Calculated properties

crystal  space group  case  theory  remark  result  experiment
RbMnP  P4/nmm, #129  -  GGA-PBEsol  doubtful: the run may have ended in a false, metastable or unconverged electronic or spin state  average DOS within approximately ±0.4 eV of the Fermi level 0.780 states/eV per atom; spin polarisation near the Fermi level -45.46 %; maximum site-projected spin moment 1.622 μB  ordered moment 3.87 μB (powder, for Mn, 12.5 K, neutron diffraction)
V$_3$W  Fm-3m, #225  -  r2SCAN+SOC  -  average DOS within approximately ±0.4 eV of the Fermi level 1.327 states/eV per atom  -
VW2CN2  P-6m2  neutral V vacancy, 24-atom cell  GGA-PBEsol  -  average DOS within approximately ±0.4 eV of the Fermi level 0.339 states/eV per atom  -
SrCuP  P63/mmc  S substituting for P, 1 in 8  GGA-PBEsol  -  average DOS within approximately ±0.4 eV of the Fermi level 0.305 states/eV per atom  -
ScHCl  R-3m, #166  Cl$_{\mathrm{i}}$ (q = 0) center, 24-atom supercell  rVV10  -  average DOS within approximately ±0.4 eV of the Fermi level 0.358 states/eV per atom  -
ordered Zr$_{0.75}$Ti$_{0.25}$Te$_2$  C2/m, #12  -  optB88-vdW  -  average DOS within approximately ±0.4 eV of the Fermi level 0.370 states/eV per atom  -
NiAl$_2$O$_4$ (nickel aluminate)  I4$_1$/amd, #141  -  LDA  -  average DOS within approximately ±0.4 eV of the Fermi level 0.451 states/eV per atom; spin polarisation near the Fermi level -99.65 %; maximum site-projected spin moment 1.584 μB  -
CaNiSi$_2$  C2/c, #15  As$_{\mathrm{Si}}$ center (4-fold site), 1-in-16 replacement  HSE  -  average DOS within approximately ±0.4 eV of the Fermi level 0.309 states/eV per atom  -
Ca2Pt4Zn3Ga  P-4m2  neutral Zn vacancy (4-fold site), 30-atom cell  N12  -  average DOS within approximately ±0.4 eV of the Fermi level 0.323 states/eV per atom  -
Pd$_6$Sb$_2$P  P31m, #157  Vac$_{\mathrm{Pd}}$ (q = 0) center (11-fold site), 27-atom supercell  GGA-PBEsol  -  average DOS within approximately ±0.4 eV of the Fermi level 0.506 states/eV per atom  -
Mo$_3$Al$_2$C  P4$_1$32, #213  Cr$_{\mathrm{Mo}}$ center, 1-in-12 replacement  HSE  -  average DOS within approximately ±0.4 eV of the Fermi level 0.408 states/eV per atom; spin polarisation near the Fermi level 4.90 %; total spin moment m$_s$ of the cell 3.05 μB; maximum site-projected spin moment 2.660 μB  -
FeNi$_6$Ge  P4/mmm, #123  -  optB86b-vdW  -  average DOS within approximately ±0.4 eV of the Fermi level 0.852 states/eV per atom; spin polarisation near the Fermi level -32.99 %; maximum site-projected spin moment 2.867 μB  -
CoCu$_3$Al$_5$  C2, #5  -  HSE  doubtful: the cells may be in different spin or electronic states, so their differences needn't come from the stated change  average DOS within approximately ±0.4 eV of the Fermi level 0.291 states/eV per atom; spin polarisation near the Fermi level -4.85 %; maximum site-projected spin moment 2.002 μB  -
Co$_2$In$_3$  P-3m1, #164  Vac$_{\mathrm{In}}$ (q = 0) center (11-fold site), 30-atom supercell  HISS  -  average DOS within approximately ±0.4 eV of the Fermi level 0.233 states/eV per atom; spin polarisation near the Fermi level -22.83 %; maximum site-projected spin moment 1.941 μB  -
Ta2CrFe  Fm-3m  -  LDA  -  average DOS within approximately ±0.4 eV of the Fermi level 0.754 states/eV per atom  -
La3Al2Tl2Sn2  Cm  -  r²SCAN  -  average DOS within approximately ±0.4 eV of the Fermi level 0.350 states/eV per atom; alloy formation enthalpy from the C2/m parent compounds La$_3$Tl$_4$Sn$_2$ and La$_3$Al$_4$Sn$_2$ 41.11 meV/atom  -